First-principles data

Within revTPSS, Ni2In-type Mn2Sn is found to have a volume of 15.4 Å^3/atom. In experiments on it, the volume is 15.23 Å³/atom (diffraction).

CuAuSn8 (space group C222) was studied in PW91, where its volume equals 25.9 Å^3/atom.

K2PO3F (space group Pnma) was studied in r2SCAN meta-GGA, where its volume equals 16.1 Å^3/atom. Experimentally, it has a volume of 16.29 Å³/atom (diffraction).

Within DFT (PBE), L10 CoPt (space group P4/mmm) is found to have a volume of 13.5 Å^3/atom. Experimentally, it has a volume of 13.34 Å³/atom (diffraction).

W3MoSe4Te4 (space group Pmm2) (+2% uniaxial strain along [001]) was studied in PET-MAD-S 1.6+D3(BJ) (machine-learned potential), where its volume equals 23.6 Å^3/atom.

Within r2SCAN meta-GGA, TiMoN2 (space group Cc, monoclinic) (+0.75% biaxial strain in the (100) plane) is found to have a volume of 10.0 Å^3/atom.

Within DFT (PBEsol), TiWO5 (space group Pmn21, orthorhombic) (+1% biaxial strain in the (010) plane) is found to have a volume of 13.2 Å^3/atom.

Within PET-OMat-S (machine-learned potential), Bi2RuFeO6 (space group R3) (+1% biaxial strain in the (0001) plane) is found to have a volume of 13.3 Å^3/atom.

TaGe (space group F-43m) was studied in PET-MAD-S 1.6 (machine-learned potential), where its volume equals 24.5 Å^3/atom.

Within MACE-MPA-0 (machine-learned potential), Zr3TaTi4Si8 (space group Pmm2, orthorhombic) is found to have a volume of 16.1 Å^3/atom.

Within SevenNet-0 (machine-learned potential), juangodoyite (Na2CuC2O6) (space group P21/c, monoclinic) is found to have a volume of 12.2 Å^3/atom. In experiments on Na2CuC2O6 (P21/c), the volume is 11.61 Å³/atom (diffraction).

Within DFT (PBEsol), Cd4TeSSe2 (space group P3m1, trigonal) (+3% biaxial strain in the (0001) plane) is found to have a volume of 29.4 Å^3/atom.

Within DFT (PBEsol), Sn2Si3Ge5 (space group R3m, rhombohedral) is found to have a volume of 24.1 Å^3/atom.

Cs2LiSbI6 (space group Fm-3m, cubic) (at 3 GPa) was studied in WC, where its volume equals 35.8 Å^3/atom.

Within r2SCAN meta-GGA, CuAl (space group P-6m2, hexagonal) (-2.25% uniaxial strain along [0001]) is found to have a volume of 13.1 Å^3/atom. Experiment gives unstrained CuAl (C2/m) a volume of 14.03 Å³/atom (diffraction).

Zn5Se3Te2 (space group Imm2, orthorhombic) was studied in Stillinger-Weber (force field), where its volume equals 25.0 Å^3/atom.